DFT results

ZrTiO4 (I-4m2) by r2SCAN+D3(BJ)-ATM (remark: without LO-TO splitting) → top optical phonon 668 cm-1; vs experimental value: ZrTiO4 (alloy, Pbcn): highest zone-centre phonon 799 cm⁻¹ (Raman spectroscopy)
RbSnAs (R3m) by mBJ → hole mass (harmonic mean over directions) 0.531 m_e
orthorhombic In3Pd3Pt3Sc2Zr (Imm2, no. 44), +2% biaxial strain in the (100) plane, other dimensions held by HSE06 → calculated band gap 0.00 eV
tetragonal N3TaW2 (P4/mmm, no. 123) by r²SCAN → density of states within about 0.2 eV of the Fermi level 0.209 states/eV per atom, shear modulus (Hill average) 215.8 GPa, Young's modulus (Hill average) 536.5 GPa, elastic constant C11 753.4 GPa, elastic constant C12 123.6 GPa, elastic constant C13 156.3 GPa
Zr3Cu4Ga2 (P-62m) by PET-MAD-S 1.6 (machine-learned potential) → lowest optical phonon at the zone centre (negative if imaginary) 88.43 cm⁻¹
rhombohedral CMg5 (R-3m, no. 166) by r2SCAN+D3(BJ) → density 1.895 g/cm³, mean distance to the nearest neighbour 2.672 Å, lattice constant a 3.287 Å, lattice constant c 37.52 Å, mean distance from the Mg site to its first shell of neighbours 3.057 Å
AgIn2 (P63/mmc) by vdW-DF3-opt2 → energy of formation 0.02 eV/atom
cubic RhRuScZr (F-43m, no. 216) by PBEsol → density of states within about 0.2 eV of the Fermi level 0.359 states/eV per atom, shear modulus (Hill average) 70.31 GPa, Young's modulus (Hill average) 186.1 GPa, elastic constant C11 281.6 GPa, elastic constant C12 122.5 GPa, elastic constant C44 64.72 GPa